DFT results

crystal & space group & system & measured & theory & remark & result \\
\hline
Be8HfZr3 & No. 69 & - & - & r2SCAN meta-GGA & - & mean atomic volume 13.5 Å3/atom \\
Ni5Pt3Sn4Zr4 & No. 215 & - & - & r2SCAN meta-GGA & - & theoretical band gap E_g 0.00 eV \\
Hf7Ru & No. 139 & - & - & rSCAN & - & reflectance at 589 nm 57.59 %; 589 nm refractive index 2.899; imaginary part of the refractive index at 589 nm 3.484; 193 nm refractive index 1.427; imaginary part of the refractive index at 193 nm 2.243 \\
D022 Pd3V & - & - & - & HSE06 hybrid DFT & - & density of states N(E) averaged over approximately E_F ± 0.2 eV 0.317 states/eV per atom; spin polarisation in the vicinity of the Fermi level 13.03 %; maximum local spin moment 1.360 Bohr magnetons \\
Ca3YNP2 & Immm & +0.75% uniaxial strain along [001] & - & r2SCAN meta-GGA & - & hole effective mass (harmonic mean over directions) 0.309 m0; total energy per atom referenced to zero strain 0.485 meV per atom; uniaxial stress σ (positive in tension) 0.999 GPa \\
rock salt aluminum nitride & - & uniaxial [110] strain of -3%, laterally clamped & - & rSCAN & - & hole effective mass (harmonic mean over directions) 0.610 m0; total energy per atom referenced to zero strain 16.56 meV per atom; uniaxial stress σ (positive in tension) -22.03 GPa \\
As2Au3Lu & No. 12 & P = 2.5 GPa & - & GGA-PBEsol & - & cell length a 15.50 Å; cell length b 4.244 Å; c-axis length 7.284 Å; density 13.28 g/cm3; ⟨d_NN⟩ 2.585 Å; minimum first-shell distance around Lu 2.805 Å \\
Ba2GeO6Zr & No. 123 & - & - & evGW0@PBEsol & - & photon energy at which the absorption coefficient reaches 10 μm⁻¹ 6.215 eV; reflectance at 589 nm 11.38 %; 589 nm refractive index 2.018; imaginary part of the refractive index at 589 nm 0.000; 193 nm refractive index 2.647; imaginary part of the refractive index at 193 nm 0.249 \\
silicon & No. 12 & - & Si (Fd-3m): smallest direct gap 3.37 eV (298 K) & BEEF-vdW & - & theoretical direct band gap 0.836 eV \\
VCrNi12In2 & I4/mmm & - & - & PBEsol+DMFT & - & long-time d-shell moment in the paramagnet (maximum over sites) 2.055 Bohr magnetons; largest equal-time local magnetic moment of any d shell 2.809 Bohr magnetons \\
CoGa5Lu & No. 123 & +1.6% [110] uniaxial strain & unstrained CoGa5Lu (P4/mmm): band gap 0 eV (a metal, no gap) & HSE06 hybrid DFT & - & theoretical band gap E_g 0.00 eV \\
CoLu & No. 221 & - & - & PET-OMat-S (machine-learned potential) & - & θ_D^el 271.4 K \\
monoclinic gallium(III) selenide & - & +0.5% [010] uniaxial strain & unstrained Ga2Se3 (Cc): volume 24.56 Å³/atom (diffraction) & HSE06 hybrid DFT & - & mean atomic volume 25.4 Å3/atom \\
hexagonal cadmium sulfide & - & -0.5% [1-100] uniaxial strain & unstrained CdS (P63mc): density 4.82 g/cm³ (300 K); unstrained CdS (wurtzite, P63mc): a = 4.135, c = 6.749 Å (298 K) & HSE06 hybrid DFT & - & cell length a 4.160 Å; c-axis length 6.789 Å; density 4.700 g/cm3; ⟨d_NN⟩ 2.547 Å; minimum first-shell distance around S 2.547 Å; distance from sulfur to the furthest atom in its first coordination sphere 2.555 Å \\
cobalt monogermanide & No. 194 & initialized in the wurtzite phase & CoGe (Ni3Sn4 type, C2/m): density 8.24 g/cm³ (pycnometric) & r2SCAN meta-GGA & - & density 6.822 g/cm3; ⟨d_NN⟩ 2.300 Å; cell length a 4.009 Å; c-axis length 4.601 Å; shortest distance between cobalt and a neighbouring atom 2.300 Å \\
MnPt3Ni4 & P4/mmm & +1% biaxial strain in the (001) plane, other dimensions held & - & HSE12s & not the ground state & density of states N(E) averaged over approximately E_F ± 0.2 eV 0.298 states/eV per atom; spin polarisation in the vicinity of the Fermi level -33.44 %; maximum local spin moment 4.106 Bohr magnetons \\